Computed values

crystal & space group & case & method & remark & calculated E_gap [eV] & expt. \\
\hline
CuMo₂Al₃ & P4/mmm & - & GGA-PBEsol & - & 0.00 & - \\
La2SiO2 & I4/mmm & - & v2-sregTM & - & 0.00 & - \\
TaNa₂CsSe₃S & Cm & - & B3LYP & - & 3.35 & - \\
Ga₃AgCa & I4mm & - & PBEsol+SOC & - & 0.00 & - \\
Zr₅Se₈ & R3̄m & fixed Zr₅S₈ cell & vdW-DF3-opt2 & - & 0.00 & - \\
Al5Sb3Se3 & Pmm2 & +2.4% uniaxial strain along [010] & GGA-PBEsol & - & 0.65 & - \\
YBi₂S₄I & C2/m & - & HSE & - & 2.02 & - \\
Hg₅Se₄Te & R3m & (0001) in-plane biaxial strain of +3% & r2SCANh & - & 0.18 & - \\
CTe2 & Pbcn & at 0.5 GPa & GW (G0W0 from HSE06) & - & 1.70 & - \\
RuTa & Cmcm & fixed TaCu cell & GGA-PBEsol & - & 0.00 & - \\
Mo4N3 & I4/mmm & - & HSE & - & 0.00 & - \\
Hf₂N₂O & C2/m & (001) biaxial strain, ε_∥ = +2%, ε_⊥ = 0 & r²SCAN & - & 2.45 & - \\
Mg₄RbPAs₂ & P4/mmm & - & HSE & - & 1.91 & - \\
SmSF & P4/nmm & 4 GPa & HSE & doubtful & 1.14 & SmSF (P4/nmm) at ambient pressure: band gap = 2.53 eV (optical absorption edge) \\
Mo3TaSe8 & P-3m1 & - & HSE & - & 0.00 & - \\
Tl₂Ti₆O & Fm3̄m & - & DFT-LDA & doubtful: the gap is so narrow that the bands may be crossed or inverted & 0.04 & - \\
C₄H₉NO₃ & P2₁2₁2₁ & - & HSE06+D3 & - & 7.01 & - \\
PbSnAg₂Te₄ & Fmm2 & fixed Ag₂SnGeTe₄ cell & HSE & doubtful & 0.66 & - \\
HfNi2As2 & I4/mmm & - & HSE & - & 0.00 & - \\
IrCdCsCl₆ & P312 & fixed CsMgIrCl₆ cell & HSE & - & 3.96 & - \\
Nb₂S₃Te & - & sheet, uniaxially strained by -1.6% along a shortest lattice vector & HSE & - & 0.00 & - \\
La2FeSn & Pnma & - & AM05 & - & 0.00 & - \\
NiCoMn₅ & R3m & (0001) biaxial strain, ε_∥ = +2%, ε_⊥ = 0 & r2SCAN+rVV10 & - & 0.00 & - \\
Sn₃In₂Ag₃ & R3̄m & - & HSE & doubtful: it relaxed to a cell whose proportions differ from the given one's by over 8% & 0.00 & - \\